Simulation summary

Ca2Al2S5 [Ima2] was studied in r²SCAN (remark: doubtful), where its hole mass (harmonic mean over directions) equals 0.674 m_e. Within rSCAN, MgHf2C [R3m] is found to have a density of states within about 0.2 eV of the Fermi level of 0.590 states/eV per atom and a mean Fermi velocity of 3.723 10⁵ m/s. MgInAlO4 [R3m] was studied in TASK, where its electron effective mass equals 0.39 m_e. Within r²SCAN+D3(BJ)+SOC, Bi2GeO5 [Cmc21] is found to have a calculated band gap of 2.74 eV. Experimentally, Bi2GeO5 (orthorhombic, Cmc21) has an optical gap of 3.35 eV (powder, nanostructure, from absorption edge near 370 nm, nanosheet microflowers, UV-vis diffuse reflectance). ReO3-type scandium fluoride was studied in HSE06, where its volume equals 16.4 Å³/atom. In the lab, it shows a volume of 16.15 Å³/atom (300 K, diffraction). Nb3SeS8 [C2/m] was studied in rVV10, where its density of states within about 0.4 eV of the Fermi level equals 0.575 states/eV per atom. Within r²SCAN, VIrSn [F-43m] (remark: without LO-TO splitting) is found to have a highest zone-center phonon of 205 cm-1. Within r²SCAN, CdHgZn2Se3Te [P1] is found to have a hole mass (harmonic mean over directions) of 0.181 m_e, a highest zone-centre vibration of the computed cell of 208.8 cm⁻¹ and an energy of mixing from Cd2Zn2Se3Te and Hg2Zn2Se3Te in the C2 structure of 0.308 meV/atom. ordered Sn0.5Ge0.5Se0.5Te0.5 [R3m] (under 1.5 GPa) was studied in LDA, where its volume equals 24.8 Å³/atom. Within PBEsol, NiGe (nickel germanide) [P6_3/mmc] is found to have a density of states within about 0.2 eV of the Fermi level of 0.477 states/eV per atom and a mean Fermi velocity of 6.884 10⁵ m/s. Within HSE06, PbBr3 [C2/m] ([100], [010] shear strain component = +2.25%) is found to have a calculated band gap of 2.82 eV. Zn3InAlSe6 [R3] was studied in PBEsol+D3(BJ) (remark: doubtful: it includes the strain energy of another functional's geometry), where its formation energy equals -0.58 eV/atom.